tetragonal MnGaAl$_{2}$ [I4/mmm] by r2SCAN => net magnetization 0.50 Bohr magnetons per atom
cubic Co$_{3}$Ga [Pm$\bar{3}$m], +2% biaxial strain in the (001) plane, other dimensions held by OFR2 => net magnetization 1.04 Bohr magnetons per atom
tetragonal CrNb$_{2}$CN$_{2}$ [I4/mmm] by HISS => net magnetization 0.35 Bohr magnetons per atom
Fe6NiPtN2 [P4/mmm], P4/mmm order with 33% unlike pairs by HSE06 => net magnetization 1.85 Bohr magnetons per atom
orthorhombic MnSn$_{2}$TaO$_{8}$ [Cmmm] by PBEsol => net magnetization 0.33 Bohr magnetons per atom
Fe12NiPd3 [Pm-3m] by HSE06 => net magnetization 2.48 Bohr magnetons per atom
Co2Ga2S5 [P63/mmc], on the lattice of Fe2Ga2S5 by r²SCAN+rVV10 => net magnetization 0.22 Bohr magnetons per atom
trigonal RuCo$_{6}$Ag$_{3}$ [P3m1], +1.2% uniaxial strain along [1-100] by r2SCAN => net magnetization 1.07 Bohr magnetons per atom
VSn2SSe5 [P3m1] by rev-vdW-DF2 => net magnetization 0.12 Bohr magnetons per atom
orthorhombic FeMnPtAu$_{5}$ [Pmm2] by HISS => net magnetization 1.05 Bohr magnetons per atom
triclinic Ba2LaRuO6 [No. 2] by M05-2X => net magnetization 0.30 Bohr magnetons per atom
rhombohedral ZnCuSn$_{2}$O$_{6}$ [R3] by r2SCAN => net magnetization 0.10 Bohr magnetons per atom
triclinic Ca2LaRuO6 [No. 2] by r²SCAN+rVV10 => net magnetization 0.30 Bohr magnetons per atom
tetragonal plutonium antimonide (PuSb) [P4/mmm] by optB86b-vdW => net magnetization 2.90 Bohr magnetons per atom; vs expt.: PuSb (Fm-3m): saturation moment per atom 0.34 μB (single crystal, 5 K, SQUID magnetization)
rhombohedral YCo$_{3}$ [R$\bar{3}$m] by PBEsol => net magnetization 0.82 Bohr magnetons per atom; vs expt.: saturation moment per atom 0.3125 μB (polycrystal, 4.2 K, magnetisation isotherms to 10 T)
Ir2RhCo4Ni [P4/mmm] by HLE17 => net magnetization 1.36 Bohr magnetons per atom